DFT results

LaTbTe6, isolated sheet / DFT (r2SCAN) / calculated band gap: 0.0 eV
LiSbF6 (R-3) / DFT-PBEsol / calculated band gap: 4.9 eV
Zr2SSe2Te (P3m1), +1% axial strain in the [1-100] direction / r2SCAN+rVV10 / calculated band gap: 0.0 eV
TiCaO3 (Pm-3m), in the PbTiO3 lattice / B3LYP / calculated band gap: 3.6 eV [experiment: unstrained TiCaO3 (Pnma): band gap 3.5 eV (powder)]
α-PbO2-type SnO2, -2% biaxial strain parallel to (010) / RPBE / calculated band gap: 1.6 eV [experiment: SnO2 (Pbcn): band gap 3.74 eV (film, optical transmission)]
VSTe (R3m), under 2 GPa pressure / PBE+D3(BJ) / calculated band gap: 0.0 eV
LuLaS3 (C2/m) / HSE06@PBE / calculated band gap: 2.9 eV
La5Si3 (I4/mcm), [100], [001] shear strain component = +2.4% / DFT-PBEsol / calculated band gap: 0.0 eV [experiment: unstrained La5Si3 (I4/mcm): band gap 0 eV (a metal, no gap)]